Calculated properties

Formula; Space group; Functional; Remark; Result; measured
Ba3Mn(CN)3; P63/m, #176; PBE; -; net magnetic moment 0.0 μB per atom; -
wurtz-kesterite Li2ZnSnSe4; -; HSEsol; -; net magnetic moment 0.0 μB per atom; -
CdS2O7; P21, #4; r2SCANh; -; calculated band gap 6.1 eV; -
Zr2V2MnAl; Cmcm, #63; r2SCAN; -; formation energy -0.2 eV per atom; -
NaBeN; P42/mmc, #131; r2SCAN+rVV10; -; formation energy -0.5 eV per atom; -
V2B4O11; P1; r2SCAN+U; -; net magnetic moment 0.0 μB per atom; -
Eu2(CO3)F2; Fmm2, #42; r2SCAN; -; "density 6.06 g/cm³; energy above competing phases 84 meV/atom; cohesive energy 5.76 eV/atom"; -
HeCoF3; I4/mcm, #140; r2SCAN+U; -; formation energy -1.7 eV per atom; -
Mn6Ni16As7; Fm-3m, #225; r2SCAN; the magnetic order is undecided; net magnetic moment 0.9 μB per atom; -
LiEuMgF5; Amm2; r2SCAN; the magnetic order is undecided; "largest atomic moment 6.79 μB; magnetisation 0.89 T; lead of parallel spins over the best other order 0.0 meV per magnetic atom"; -
RbMnFeS3; Ama2, #40; r2SCAN; -; "density 3.24 g/cm³; energy above competing phases 76 meV/atom; cohesive energy 3.92 eV/atom"; -
Gd2Pt17; P-6m2, #187; PBE; -; "largest atomic moment 6.92 μB; magnetisation 0.47 T; size of the spin polarisation at Fermi level 0.0 %; lead of parallel spins over the best other order 0.0 meV per magnetic atom"; -
SmZnGa; P63/mmc, #194; r2SCAN; 4f moments left out; net magnetic moment 0.0 μB per atom; -
CuAl2-type Mn2B; -; r2SCAN; -; volume 9 Å³ per atom; volume = 9.29 Å³/atom (diffraction)
BaRuO2N; Cmcm, #63; r2SCAN+rVV10; -; formation energy -1.4 eV per atom; -
CsMn3O4; P-62c, #190; r2SCAN+U; -; "density 4.12 g/cm³; states at Fermi level 0.35 per eV per atom"; -
(SBr3)(BBr4); R3m, #160; r2SCAN+D4; -; net magnetic moment 0.0 μB per atom; -
TcMn2C; Pnma, #62; r2SCAN; -; "largest atomic moment 2.88 μB; magnetisation 0.00 T; size of the spin polarisation at Fermi level 0.0 %; lead of parallel spins over the best other order -183 meV per magnetic atom"; -
TlCl; Pm-3m; HSEsol; -; formation energy -1.0 eV per atom; formation enthalpy = -204 kJ/mol (cubic, 298 K)
Mg(N3)2; P2/m, #10; r2SCAN; -; net magnetic moment 0.0 μB per atom; -
vaterite-type YBO3; C2/c; r2SCAN0; -; net magnetic moment 0.0 μB per atom; -
LiTlZn2Te4; I-42m, #121; HSE06; -; calculated least direct gap 1.54 eV; -
Ce3AcTe2F8; Pmc21, #26; r2SCAN+U; -; formation energy -3.9 eV per atom; -
Mn4FeSb5; C2/c, #15; r2SCAN; -; volume 21 Å³ per atom; -